GFN1-xTB (tight binding) run on monoclinic ordered Ga0.5Al0.5P0.75Sb0.25 (space group Cm) finished: cell volume per atom = 22.9 Å^3/atom
hybrid DFT (HSE06) run on monoclinic ordered In0.25Al0.5Ga0.25As0.5Sb0.5 (space group Pm), +0.75% biaxial strain in the (010) plane finished: cell volume per atom = 27.6 Å^3/atom
hybrid DFT (HSE06) run on Cu2Sb (space group Fm-3m) finished: cell volume per atom = 18.5 Å^3/atom; vs observed: Cu2Sb (P4/nmm): volume = 16.28 Å³/atom (diffraction)
HISS run on hexagonal Ge2Mg3PtSi3 (space group P-62m) finished: cell volume per atom = 16.9 Å^3/atom
DFT (PBEsol) run on monoclinic HfLi2Se5Sr2 (space group C2/m) finished: cell volume per atom = 23.6 Å^3/atom
HSE06+D3(BJ) run on monoclinic iodine dioxide fluoride (space group Cc) (remark: doubtful: it relaxed to a cell whose proportions differ from the given one's by over 8%) finished: cell volume per atom = 15.6 Å^3/atom
EAM (force field) run on tetragonal AgCuTi4 (space group P4/mmm) finished: cell volume per atom = 16.8 Å^3/atom
Stillinger-Weber (force field) run on monoclinic ordered ZnS0.5Se0.25Te0.25 (space group Pm) finished: cell volume per atom = 22.9 Å^3/atom